Computed values

C₅H₅NTe₃ [P1̄, #2], at a pressure of 4.5 GPa by rVV10 → volume 12.5 Å³/atom
Sr₃Mn₂O₅ [Immm, #71] by r²SCAN → density 5.266 g/cm³, mean distance to the nearest neighbour 2.135 Å, lattice constant a 3.572 Å, lattice constant b 3.900 Å, lattice constant c 20.49 Å, mean distance from the Mn site to its 4 nearest neighbours 1.952 Å
C₃₄H₂₄Te₂ [C2/c, #15] by r2SCAN+D3(BJ) (remark: doubtful: two programs disagree under rVV10) → lattice constant a 29.13 Å, lattice constant c 17.68 Å
NbNi5 [F-43m], at 6 GPa by LDA → density of states within about 0.2 eV of the Fermi level 0.727 states/eV per atom
Pt₃HgIn₂ [P4/mmm, #123] by r²SCAN (remark: without LO-TO splitting) → highest zone-center phonon frequency 160 cm-1
Ga₂Al₅As₄Bi₃ [R3m, #160] by PET-OMAD-S (machine-learned potential) → elastic constant C44 22.90 GPa, Poisson's ratio (Hill average) 0.295, longitudinal speed of sound in a polycrystal 3.966 km/s, transverse speed of sound in a polycrystal 2.140 km/s, elastic Debye temperature 238.8 K
H₃GaNF₃ [Aem2, #39], (010) plane strained biaxially by +2.25% by r²SCAN → volume 9.2 Å³/atom; vs observed: unstrained H3GaNF3 (Aem2): volume = 9.14 Å³/atom (diffraction)
Lu₂Ge₂O₅ [P3̄m1, #164] by r2SCAN+rVV10 → mean electron effective mass 0.38 m_e
C₁₀H₁₂P₂O₄ [P1̄, #2], at a pressure of 0.5 GPa by r2SCAN+D3(BJ) (remark: doubtful) → lattice constant c 8.769 Å
Rb₂TiWN₄ [I4̄, #82] by PBEsol (remark: doubtful: the cell is unstable against strain in DFT) → bulk modulus 57 GPa
ZnZrF₆ [P3̄1c, #163] by r²SCAN → volume 13.6 Å³/atom
Heusler VCo₂Si by PBEsol+DMFT → largest lasting moment of a d shell in the paramagnet 0.532 μB, largest instantaneous moment of a d shell 1.834 μB, mass enhancement of the quasiparticles 1.848